crystal, symmetry, method, result, experimental value
CePt₂, Fd3̄m, PBE+D3, a-axis length 7.678 angstrom, "a = 7.73 Å (polycrystal, X-ray diffraction)"
KCu₄AsS₄, P2₁, optB88-vdW, a-axis length 6.530 angstrom; unit-cell edge length b 6.434 angstrom; c-axis lattice parameter 9.618 angstrom; β 102.48 degrees, -
NaSmP₂S₆, P2₁/c, AM05, a-axis length 11.898 angstrom; unit-cell edge length b 7.362 angstrom; c-axis lattice parameter 11.032 angstrom; β 112.85 degrees, -
Rb2CuVS4, Fddd, BEEF-vdW, a-axis length 5.496 angstrom; unit-cell edge length b 13.733 angstrom; c-axis lattice parameter 24.182 angstrom, "a = 5.448, b = 13.31, c = 23.431 Å (293 K, diffraction, on the paper's own axes)"
niobium triselenide, P2₁/m, MS2, a-axis length 10.352 angstrom; unit-cell edge length b 3.483 angstrom; c-axis lattice parameter 15.798 angstrom; β 110.25 degrees, -
B2 MgAg, Pm3̄m, revPBE, a-axis length 3.370 angstrom, "a = 3.31 Å (β', powder, 295 K, slightly Ag-rich, 17.34 wt% Mg, X-ray diffraction)"
rocksalt cesium fluoride, -, PBE+D3, a-axis length 6.049 angstrom, a = 6.02 Å (293 K)
wolframite-type MgWO4, P2/c, DFT-HSE06, a-axis length 4.691 angstrom; unit-cell edge length b 5.686 angstrom; c-axis lattice parameter 4.918 angstrom; β 90.69 degrees, "a = 4.689, b = 5.675, c = 4.928 Å (wolframite, powder x-ray diffraction, on the paper's own axes)"
antifluorite Li2Te, Fm-3m, optB88-vdW, a-axis length 6.506 angstrom, "a = 6.5 Å (fluorite, X-ray diffraction)"
RbCuZrSe₃, Cmcm, AM05, a-axis length 3.872 angstrom; unit-cell edge length b 15.447 angstrom; c-axis lattice parameter 10.092 angstrom, "a = 3.895 Å (single crystal, 293 K, single-crystal X-ray diffraction, on the paper's own axes)"
LaVI₅O₁₆, P2₁/c, DFT-PBEsol, a-axis length 7.392 angstrom; unit-cell edge length b 18.001 angstrom; c-axis lattice parameter 12.530 angstrom; β 124.26 degrees, -
Na₂Ti₂As₂O, I4/mmm, DFT-PBE, a-axis length 4.073 angstrom; c-axis lattice parameter 15.405 angstrom, "a = 4.079, c = 15.316 Å (anti-K2NiF4 type, 280 K, powder neutron diffraction)"